Simulation summary

Crystal  Symmetry  System  measured  Functional  Remark  Result
Ca2AuBi  Fm-3m  -  -  DFT (PBEsol)  -  energy of formation -0.8 eV per atom
W₃VN₄  Pm  -  -  PET-MAD-S 1.6 (machine-learned potential)  -  bulk modulus 262 GPa
GaClBr₂  P1  -  -  PET-MAD-S 1.6+D3(BJ) (machine-learned potential)  without LO-TO splitting  top optical phonon 282 cm⁻¹
AlNiCu₂  Pmm2  -  -  HSE06 hybrid DFT  doubtful: it includes the strain energy of another functional's geometry  energy of formation -0.2 eV per atom
Mg2HfTiO6  R3  -  -  HSE06 hybrid DFT  -  computed band gap 5.4 eV
Ta₂AlCo₅  C222  +2.4% uniaxial deformation along [100], cell otherwise fixed  -  EAM (force field)  -  energy relative to the unstrained cell 7.487 meV/atom; uniaxial stress, positive in tension 7.415 GPa
BaPbW₂O₈  I-4m2  -  -  DFT-LDA  doubtful: it includes the strain energy of another functional's geometry  energy of formation -2.5 eV per atom
ScTi₂InC  P4/mmm  -  -  DFT (PBEsol)  -  lowest optical phonon at the zone centre (negative if imaginary) 142.4 cm⁻¹
Cs₂GeS₃  C2/m  -  -  r2SCAN meta-GGA  -  mean distance from Ge to its 4 nearest neighbours 2.234 Å
ZrTaV₂Ge₂  P4mm  -  -  MACE-MPA-0 (machine-learned potential)  -  highest zone-centre vibration of the computed cell 298.5 cm⁻¹
BaCuAl₂  R-3m  lattice fixed to that of BaPtAl₂  -  HSE12s  -  density of states within about 0.2 eV of the Fermi level 0.672 states/eV per atom; mean Fermi velocity 4.574 10⁵ m/s
Ba3Lu4O9  R3  +2.4% biaxial strain in the (10-10) plane  -  r2SCAN meta-GGA  doubtful: two programs disagree under PBEsol  energy relative to the unstrained cell 12.82 meV/atom
rhombohedral KNbO3  R3m  +1.5% uniaxial strain along [1-100]  unstrained KNbO3 (perovskite, Amm2): static permittivity 700 (298 K)  DFT (PBEsol)  -  static permittivity 66
MnRh2Al3  P4/mmm  -0.75% biaxial strain in the (001) plane  -  DFT (PBEsol)  -  density of states within about 0.2 eV of the Fermi level 0.469 states/eV per atom; spin polarisation near the Fermi level -57.54 %; largest spin moment on one atom 1.754 μB; energy relative to the unstrained cell 1.305 meV/atom; mean in-plane stress, positive in tension -2.542 GPa
CuSiO₃  Pmma  biaxially strained by +1% in the (001) plane  -  vdW-DF-C09  not the ground state  net moment 0.0 μB per atom
La₂TiTe  R-3m  -  -  DFT (PBEsol)  not the ground state  density 6.115 g/cm³; mean distance to the nearest neighbour 3.193 Å; lattice constant a 4.017 Å; lattice constant c 26.43 Å; mean distance from the Ti site to its 6 nearest neighbours 3.209 Å
NbSe  P6₃/mmc  -  -  r2SCAN meta-GGA  -  energy of formation -0.7 eV per atom
MoMnFeAl  P4mm  -  -  r2SCAN meta-GGA  -  lattice constant a 2.933 Å; lattice constant c 5.777 Å; density 7.808 g/cm³; mean distance to the nearest neighbour 2.503 Å
Ag₂Se  Cmcm  -  Ag2Se (P212121): density 8 g/cm³  r2SCAN meta-GGA  -  density 7.122 g/cm³; mean distance to the nearest neighbour 2.556 Å; lattice constant a 4.700 Å; lattice constant b 7.778 Å; mean distance from the Se site to its 5 nearest neighbours 2.603 Å
K₂ZnPbO₄  P2/m  -  -  HSE06 hybrid DFT  -  mean distance from the Zn site to its 6 nearest neighbours 2.209 Å
ordered In₀.₂Al₀.₈N  Imm2  -  -  PET-MAD-S 1.6 (machine-learned potential)  -  energy of formation -1.3 eV per atom
CoPt₂Cu  C2/m  -  -  rVV10  -  net moment 0.6 μB per atom
ordered AgIn₀.₅Ga₀.₅Te₂  I-4  -  AgIn0.5Ga0.5Te2 (alloy, I-42d): band gap 1.14 eV (film, optical absorption)  SCAN+rVV10  -  computed smallest direct gap 0.396 eV
AlAu₂Cu₉  P-3m1  -  -  r2SCAN meta-GGA  -  density of states within about 0.4 eV of the Fermi level 0.296 states/eV per atom; highest zone-centre vibration of the computed cell 301.1 cm⁻¹; energy of mixing from AuCu3 and AlCu3 in the Pm-3m structure 19.56 meV/atom
ordered CdS₀.₂₅Se₀.₅Te₀.₂₅  P-4m2  -  -  GAM  -  volume 32 Å³ per atom
Zr₂MoPd  Fm-3m  -  -  DFT-LDA  -  computed band gap 0.0 eV
ordered AlP₀.₂₅As₀.₅Sb₀.₂₅  P-42m  ε_[110] = +1.2%, uniaxial  -  GFN1-xTB (tight binding)  -  volume 22 Å³ per atom
ordered Ge₀.₅Sn₀.₅S₀.₅Se₀.₅  Cm  -  -  DFT (PBEsol)  -  energy of formation -0.4 eV per atom
CaZnAl₄  F-43m  -  -  revTPSS  -  volume 19 Å³ per atom
WAs₂  P6₃/mmc  -  -  HSE06 hybrid DFT  -  elastic constant C44 70.36 GPa; Poisson's ratio (Hill average) 0.292; longitudinal speed of sound in a polycrystal 4.649 km/s; transverse speed of sound in a polycrystal 2.518 km/s; elastic Debye temperature 314.1 K
IrCuAl₄  P4/mcc  -  -  DFT (PBEsol)  -  lowest optical phonon at the zone centre (negative if imaginary) 67.31 cm⁻¹
ordered Ga₀.₆Al₀.₄P₀.₄Sb₀.₆  R3m  -  -  HSE06 hybrid DFT  -  computed band gap 0.8 eV